r2SCAN+rVV10 gives trigonal W₂ReS₂Se₄ in No. 156 an enthalpy of formation of -0.53 eV atom⁻¹.

mBJ predicts that orthorhombic Zn₂Be₂STe₃ in No. 25 (1 GPa) has a strong-absorption edge at α = 10 × 10⁴ cm⁻¹ of 3.628 eV, a 589 nm reflectivity of 21.24 %, a refractive index at 589 nm of 2.710, an extinction coefficient at 589 nm of 0.000, a refractive index at 193 nm of 2.196 and an extinction coefficient at 193 nm of 2.356.

LDA predicts that Nb2RuMo in P4/mmm has an average DOS within approximately ±0.2 eV of the Fermi level of 0.481 states/eV per atom and an average Fermi velocity of 4.020 10⁵ m/s.

MS-PBEl predicts that tetragonal SnZnNa₂Se₄ in No. 121 has a direction-averaged hole mass m_h (harmonic mean) of 0.698 m_e.

PET-OMAD-S (machine-learned potential) predicts that FeB-type TiSi (under +3% shear between [010] and [001]) has an elastic strain energy of 3.533 meV/atom and a shearing stress (τ) of 2.605 GPa.

HSE06+D3 gives monoclinic Al₃In₃Se₂Te₄ in No. 8 (biaxially strained by -1% in the (001) plane) a calculated band-gap energy of 1.86 eV.

r2SCAN predicts that cubic AlMnLa₂Se₆ in No. 225 has a mass density of 5.800 g/cc, a ⟨d_NN⟩ of 2.660 Å, a lattice parameter a of 9.846 Å and a mean bond length between the Mn site and its 6 nearest neighbours of 2.471 Å.

r2SCAN+rVV10 predicts that hexagonal ZnSnS₂ in No. 186 has a mass density of 4.187 g/cc, a ⟨d_NN⟩ of 2.420 Å, a lattice parameter a of 3.821 Å, a cell length c of 15.57 Å and a mean bond length between the S site and its 3 nearest neighbours of 2.420 Å.

r2SCAN predicts that BaMgIn3 in I-4m2 (+1.5% uniaxial strain along [100]) has a cell volume per atom of 29.7 Å^3/atom.

HSE06+D3(BJ) gives C26H12F6P2S4 in P-1 a calculated band-gap energy of 1.68 eV.

SCAN predicts that Cr3Si in Pm-3n has a cell volume per atom of 11.1 Å^3/atom. When Cr3Si (Pm-3n) is measured, the volume is 11.81 Å³/atom (diffraction).

PET-OMAD-S (machine-learned potential) predicts that zincblende CdSe in No. 216 (uniaxial strain ε = +1.5% along [111]) has an elastic strain energy of 1.138 meV/atom and a uniaxial stress (+ tensile, − compressive) of 0.872 GPa.

PBEsol gives hexagonal MoWZn₂N₄ in No. 187 an enthalpy of formation of -0.41 eV atom⁻¹.

PBEsol predicts that orthorhombic IrY₃ in No. 63 (6 GPa) has a cell volume per atom of 23.7 Å^3/atom.

PET-OMAD-S (machine-learned potential) predicts that orthorhombic Sn₂Ga₂AgLiSe₈ in No. 44 has a cell volume per atom of 23.5 Å^3/atom.

HSE06 gives orthorhombic Pb₂SeTe in No. 31 (in the Sn₂SeTe lattice) a calculated band-gap energy of 0.38 eV. Experiment gives unstrained PbSe0.5Te0.5 (alloy, Fm-3m) a band gap of 0.3 eV (300 K, optical gap).

PBEsol predicts that Ce2Pt4ZnSn3 in P-4m2 (-0.75% biaxial strain in the (110) plane) has a cell volume per atom of 20.9 Å^3/atom.

HSE06@PBE gives defect chalcopyrite Al₂CdSe₄ in No. 82 (biaxially strained by +1.6% in the (001) plane) a calculated minimum vertical band gap of 2.861 eV. In the lab, unstrained Al2CdSe4 (I-4) shows a band gap of 3.07 eV (single crystal, 85 K, transmittance and reflectance).

PBEsol gives Ti10Mn8FeNi in I4/mmm an enthalpy of formation of -0.33 eV atom⁻¹.

PBEsol gives hexagonal AgLiAl₂O₄ in No. 187 a calculated minimum vertical band gap of 3.121 eV.

HSE12 predicts that trigonal Pt₃TiSe₆Te₂ in No. 156 has a calculated band-gap energy of 0.00 eV.

SevenNet-0 (machine-learned potential) predicts that CsLi2Cl3 in P-4m2 (on the lattice of CsLi2Br3) has a G_VRH of 4.26 GPa, an E_Hill of 9.89 GPa, a C11 of 16.08 GPa, a C12 of -4.10 GPa, a C13 of 1.23 GPa and a C33 of 15.49 GPa.

HSE06+D3(BJ) predicts that orthorhombic Al₂B₄N₃As₃ in No. 38 has a calculated minimum vertical band gap of 1.438 eV and a direction-averaged hole mass m_h (harmonic mean) of 0.415 m_e.

mBJ predicts that tetragonal Zn₂Cd₂SeTe₃ in No. 115 has a direction-averaged hole mass m_h (harmonic mean) of 0.338 m_e and a median optical excitation energy of 5.218 eV.